1. intermetallic Y3MnGa12 (#123): r2SCAN average volume per atom 18 Å3/atom
2. Na2Nb4O7(SeO3)4 (#2): r2SCAN average volume per atom 14 Å3/atom
3. Cu2Mn3O8 (copper manganese oxide) (#12): r2SCAN+U average volume per atom 10 Å3/atom; vs lab value: volume = 10.04 Å³/atom (diffraction)
4. intermetallic La3Ni4Ga4 (#217): r2SCAN average volume per atom 19 Å3/atom
5. GaSbS3 (P21/c): r2SCAN+rVV10 average volume per atom 24 Å3/atom
6. Ba3PtSb2 (barium platinum antimonide) (#62): r2SCAN+rVV10 average volume per atom 35 Å3/atom
7. Cs2RuBr6 (cesium ruthenium bromide) (#139): r2SCAN+rVV10 average volume per atom 33 Å3/atom
8. GdMoO4Br (P-1): r2SCAN average volume per atom 18 Å3/atom
9. intermetallic Cu4Au5Al (#123): r2SCAN average volume per atom 15 Å3/atom
10. K3Sc3PaS8 (potassium scandium protactinium sulfide) (#166): r2SCAN+rVV10 average volume per atom 25 Å3/atom
11. Rb2HgNiF6 (Fm-3m): r2SCAN+U average volume per atom 16 Å3/atom
12. intermetallic Fe6Ni5Pd (#65): r2SCAN average volume per atom 12 Å3/atom
13. intermetallic Pd4Au3In (#139): r2SCAN average volume per atom 16 Å3/atom
14. intermetallic Nb3Mo5 (#44): r2SCAN average volume per atom 16 Å3/atom
15. ordered Sr0.75Ca0.25Si2 (#155): r2SCAN average volume per atom 23 Å3/atom
16. C7H4FO5PZn2 (#14): r2SCAN+rVV10 average volume per atom 11 Å3/atom